Calculated properties

DFT (r2SCAN) run on cubic ZrCu2Zn (F-43m) finished: colour CIELAB (L*) = 70, colour CIELAB (a*) = 9, colour CIELAB (b*) = -4, colour CIELAB (C*) = 10
DFT (r2SCAN) run on tetragonal RbKGa3 (I4/mmm) finished: distance to the next valence band = 0.50 eV
r2SCAN+U shifted to the HSE06 gap run on monoclinic Ba2LaWO6 (P21/c) finished: refractive index at long wavelengths = 2.23, electronic permittivity = 4.95, refractive index at 589 nm = 2.06, birefringence at long wavelengths = 0.053, birefringence at 589 nm = 0.170, onset of direct absorption at 1 per μm = 1.56 eV
r2SCAN+U run on rhombohedral Co3B7O13I (R3c) finished: quadrupole coupling size (I) = 38.6 MHz, highest NQR line (I) = 11.4 MHz
DFT (r2SCAN) run on rhombohedral La5Al9 (R-3m) finished: magnetisation = 0.023 T, spin polarisation at Fermi level = -14 %
DFT (r2SCAN) run on Ti2CoIr (P4/mmm) finished: magnetic moment = 0.44 μB per atom
DFT (r2SCAN) run on tetragonal Ta2Co2Au (P4/mbm) finished: shear modulus = 102 GPa, Young's modulus = 265 GPa, Poisson ratio = 0.29, density = 15.4 g/cm³, hydrostatic bulk modulus = 213 GPa, universal anisotropy index = 0.08
r2SCAN + SOC run on monoclinic Rb2AgCl7 (C2/m) finished: valence spin splitting = 0.00 meV, valence spin splitting coefficient α = 0.00 eV Å, conduction spin splitting = 0.00 meV, conduction spin splitting coefficient α = 0.00 eV Å
hybrid DFT (HSE06) run on orthorhombic Cs2Ni3S4 (Fmmm) finished: calculated band gap = 2.42 eV
DFT (r2SCAN) run on monoclinic Y6BiSe3S2 (C2/m) finished: absorption of a small sphere in water (400 to 700 nm) = 30 μm²/μm³, absorption of a small sphere in water (700 to 1350 nm) = 11 μm²/μm³
DFT (r2SCAN) run on orthorhombic CuAuZn5 (Imma) finished: interband ε2 (0.5 eV) = 61, interband ε2 (0.75 eV) = 38, interband ε2 (1 eV) = 38, interband ε2 (1.25 eV) = 32, interband ε2 (1.5 eV) = 35, interband ε2 (2 eV) = 29
DFT (r2SCAN) run on Ti3Co4Sn (P4/mmm) finished: magnetic moment = 0.50 μB per atom
DFT (r2SCAN) run on YCuSbO (P4/nmm) finished: mean Bader charge (Y) = 2.10 e, mean Bader charge (Cu) = 0.06 e, mean Bader charge (Sb) = -0.72 e, mean Bader charge (O) = -1.43 e
hybrid DFT (HSE06) run on trigonal Ca6N3I2Br (P-3m1) finished: calculated band gap = 3.38 eV
DFT (r2SCAN) run on Ca6Rh2N (P21/c) finished: field gradient Vzz (Rh) = 3.25 ×10²¹ V/m², field gradient's asymmetry (Rh) = 0.53, field gradient Vzz (N) = 0.80 ×10²¹ V/m², field gradient's asymmetry (N) = 0.62, quadrupole coupling size (N) = 0.395 MHz, highest NQR line (N) = 0.357 MHz
DFT (r2SCAN) run on triclinic CaWON2 (P1) finished: electrons per atom (filled shells, W 5d) = 3.4, band centre from the valence band top (filled shells, W 5d) = -4.58 eV, electrons per atom (filled shells, O 2p) = 5.1, band centre from the valence band top (filled shells, O 2p) = -3.61 eV, electrons per atom (filled shells, N 2p) = 4.2, band centre from the valence band top (filled shells, N 2p) = -3.06 eV
DFT (r2SCAN) run on Pd3AuSb6Te2 (R-3) finished: volume = 24.0 Å³ per atom
DFT (r2SCAN) run on monoclinic Mg2PtGa6 (C2/m) finished: field gradient Vzz (Mg) = 0.97 ×10²¹ V/m², field gradient's asymmetry (Mg) = 0.05, quadrupole coupling size (Mg) = 4.67 MHz, highest NQR line (Mg) = 1.40 MHz
DFT (r2SCAN) run on rhombohedral ordered HfSb0.5As0.5 (R3m) finished: quadrupole coupling size (As) = 13.3 MHz, highest NQR line (As) = 6.64 MHz
DFT (r2SCAN) run on orthorhombic Sr3IrCu (Pmmn) finished: states at Fermi level with spin-orbit coupling = 0.27 per eV per atom
r2SCAN+rVV10 run on monoclinic Tl2In2SnI6 (C2/m) finished: formation energy = -0.55 eV per atom
DFT (r2SCAN) run on rhombohedral Ca2InN (R-3m) finished: volume = 22.9 Å³ per atom; vs measured: Ca2InN (Cmcm): volume = 22.16 Å³/atom (diffraction)
DFT (r2SCAN) run on tetragonal Zr2IrGa2 (P4/mbm) finished: mean Bader charge (Zr) = 1.52 e, mean Bader charge (Ir) = -1.60 e, mean Bader charge (Ga) = -0.72 e
DFT (r2SCAN) run on orthorhombic LaCu5P3 (Cmcm) finished: electrons per atom (filled shells, P 3p) = 4.1, band centre from the Fermi level (filled shells, P 3p) = -4.27 eV
DFT (r2SCAN) run on monoclinic Ra3Ca2Si2N6 (C2/c) finished: energy above hull = 0.0 meV/atom, cohesive energy = 4.70 eV/atom, density = 6.32 g/cm³, formation energy with spin-orbit coupling = -1.114 eV/atom
hybrid DFT (HSE06) run on rhombohedral CaSc2PaS6 (R3) finished: calculated band gap = 2.12 eV
DFT (r2SCAN) run on La4Mg3Fe2 (P2/m) finished: mean Bader basin volume (La) = 29.5 Å³, mean Bader basin volume (Mg) = 26.6 Å³, mean Bader basin volume (Fe) = 26.9 Å³
DFT (r2SCAN) run on monoclinic SrPt4P6 (C2/c) finished: distance to the next valence band = 0.20 eV
DFT (r2SCAN) run on TiTaW14 (Cmmm) finished: reflectance (450 nm) = 52 %, reflectance (550 nm) = 54 %, reflectance (633 nm) = 58 %, reflectance (650 nm) = 59 %
DFT (r2SCAN) run on tetragonal Ba2CaZn (P4/mmm) finished: absorption of a small sphere in water (400 to 700 nm) = 47 μm²/μm³, absorption of a small sphere in water (700 to 1350 nm) = 7.5 μm²/μm³
DFT (r2SCAN) run on orthorhombic ScMg2Ni (Cmcm) finished: wavelength (dip in reflectance) = 620 nm, reflectance (dip in reflectance) = 58 %
r2SCAN shifted to the HSE06 gap run on monoclinic Zn2TiF8 (C2/m) finished: refractive index at 589 nm (along c) = 1.58, refractive index at 589 nm (along a) = 1.62, refractive index at 589 nm (along b) = 1.62